| compound | space group | case | functional | remark | result | experiment |
|---|---|---|---|---|---|---|
| ThC<sub>2</sub> | I4/mmm | - | r2SCAN | - | cell volume per atom 15 A^3/atom | ThC2 (C2/c): volume = 14.69 Å³/atom (diffraction) |
| CuTh2(PO4)3 | C2/c | - | r2SCAN | - | net magnetic moment μ 0.0 μ_B/atom | - |
| PdTe<sub>2</sub> | P-3m1 | - | r2SCAN | - | resistivity ρ at 300 K 23 μΩ-cm | resistivity = 23 μΩ cm (single crystal, 295 K, electrical transport) |
| PbSr<sub>3</sub>S<sub>4</sub> | Pmmm | - | r²SCAN, averaged at 300 K | - | average effective mass of holes 0.48 m₀ | - |
| AcBO<sub>3</sub> | P2<sub>1</sub>/m | temperature: 300 | Boltzmann equation in PET-MAD, on a structure that the potential relaxed and DFT didn't | - | average κ<sub>L</sub> at 300 K (MLIP, BTE) 2.49 W/(m K); maximum directional lattice thermal conductivity κ<sub>lat</sub> at T = 300 K (BTE with MLIP force constants) 3.28 W/(m K); phonon thermal conductivity κ<sub>ph</sub> in the direction where it is lowest, from the Boltzmann equation with an ML potential at 300 K 1.81 W/(m K); κ<sub>L</sub>,max/κ<sub>L</sub>,min at 300 K (MLIP, BTE) 1.81; MLIP-BTE average κ<sub>lat</sub> at 300 K with no isotope scattering 2.49 W/(m K); mean relative phonon linewidth at 300 K (BTE, machine-learning potential) 4.4 % | - |
| AuAgCs<sub>3</sub>I<sub>5</sub> | Cc | gap: HSE06, wavelength: 1550, thickness: 500 | r²SCAN+rVV10 with independent particles and HSE06's gap | - | polarization anisotropy of the absorption onset 0.18 eV; α at λ = 1550 nm 0.00 per μm; theoretical maximum solar cell efficiency for a film 500 nm thick 2.5 %; ε<sub>∞</sub> (IPA) 3.97; Abbe number (ν<sub>d</sub>) 16.2 | - |
| AlGaO<sub>3</sub> | R-3 | - | HSE06 | - | E<sub>f</sub> -2.5 eV/atom | - |
| In3AlSe4 | R3m | - | r²SCAN+rVV10 | - | cell volume per atom 28 A^3/atom | - |
| layered perovskite TiLaNaO<sub>4</sub> | - | - | r2SCAN | - | E<sub>f</sub> -3.2 eV/atom | - |
| Rb2Sn2O3 | R-3m | - | HSE06 | without LO-TO splitting | maximum zone-center phonon frequency (no LO-TO splitting) 696 cm^-1 | - |
| CuZr<sub>2</sub> | I4/mcm | - | PBEsol with the coupling to phonons | - | linear specific heat coefficient 29.20 mJ/(mol K²) | - |
| Rh<sub>3</sub>Tc | P6<sub>3</sub>/mmc | - | PBEsol | - | phonon contribution to the resistivity at T = 300 K along the best-conducting axis 8.34 μΩ-cm; electrical resistivity anisotropy ratio (max/min) 1.94; ρ<sub>ph</sub>(77 K) from Ziman's resistivity formula 1.16 μΩ-cm; temperature coefficient of resistivity (TCR) due to electron-phonon scattering at 300 K 0.376 % per K; Drude relaxation time at 300 K 10.2 fs; ħω_p (PBEsol) 6.95 eV | - |
| CoAgCs<sub>2</sub>F<sub>6</sub> | Fm-3m | - | r²SCAN+rVV10 | - | E<sub>f</sub> -2.4 eV/atom | - |
| AlTh<sub>2</sub>LiSi<sub>2</sub> | Imm2 | - | r2SCAN | - | calculated electronic band gap 0.0 eV | - |
| Nb3O7F | Cmm2 | - | HSE06 | - | calculated electronic band gap 3.4 eV | Nb3O7F (Cmmm): band gap = 3.39 eV (powder, UV-Vis diffuse reflectance) |
| Be<sub>2</sub>NaP<sub>2</sub> | P-3m1 | - | r2SCAN | - | cell volume per atom 16 A^3/atom | - |
| B8 BeTe | - | - | r2SCAN | - | modulus of rigidity 15 GPa; elastic modulus 41 GPa | - |
| GeF<sub>2</sub>·H<sub>2</sub>O | P2<sub>1</sub> | - | HSE06 | - | calculated direct band gap 5.66 eV | - |
| Zn<sub>6</sub>Sc<sub>5</sub>La | P4/mmm | - | r2SCAN | - | cell volume per atom 20 A^3/atom | - |
| α2-AlTi<sub>3</sub> | - | - | PBEsol with the coupling to phonons | - | linear specific heat coefficient 5.45 mJ/(mol K²) | - |
| TiCrLiS<sub>4</sub> | P2/m | - | r²SCAN+rVV10 | - | E<sub>f</sub> -1.4 eV/atom | - |
| Ni<sub>3</sub>TeO<sub>6</sub> | R3 | - | r²SCAN+U | - | cell volume per atom 10 A^3/atom | volume = 10.37 Å³/atom (292 K, diffraction) |
| Na2GeSe3 | Cmc21 | - | Pollmann-Büttner model on r²SCAN+rVV10, with the ions' screening | - | E<sub>b</sub> (direct exciton, electronic + ionic screening) 0.1092 eV; direct exciton radius a<sub>X</sub> (lattice polarisation included) 10.3 Å | - |
| NaBaIrH6 | F-43m | - | r2SCAN | - | ε<sub>elec</sub> from r2SCAN 3.47 | - |